## Mn2Co5Sb (P4/mmm)
DFT-r2SCAN results
crystallographic density Dx: 8.70 g cm⁻³
cohesive energy per atom: 4.18 eV atom⁻¹
DOS at EF: 0.35 per eV per atom

## KFeP (P4/nmm)
DFT-r2SCAN results
crystallographic density Dx: 2.59 g cm⁻³
cohesive energy per atom: 3.42 eV atom⁻¹
DOS at EF: 0.549 per eV per atom

## Rb4Au7Sn2 (R-3m)
DFT-PBE results
V/N: 31.7 Å³/atom
measured: volume = 29.88 Å³/atom (diffraction)

## MoTe2 (P21/m)
r2SCAN+rVV10 results
calculated energy band gap: 0.00 eV
measured: MoTe2 (1T', P21/m): optical gap = 0.06 eV (monolayer, mechanically exfoliated, approximate, FTIR absorption)

## NaMgBi (P4/nmm)
r2SCAN+rVV10 results
E_f: -0.53 eV atom⁻¹

## Cs2PdI5Br (Fmm2)
DFT-HSE06 results
calculated smallest direct gap: 1.27 eV

## CuMn2(HAsO4)2(OH)2 (P21/c)
a test of r2SCAN's magnetic order (no splitting calculated) results
HSE06 mean altermagnetic band splitting: 0.000 eV

## Mn2Co3NiGe2 (Pn-3m)
DFT-r2SCAN results
site magnetic moment (max.): 3.41 μB
magnetisation μ0M: 1.36 T
magnitude of the spin polarisation P at the Fermi energy: 100 %
energy advantage of parallel spin alignment over the best alternative arrangement: 172 meV per magnetic atom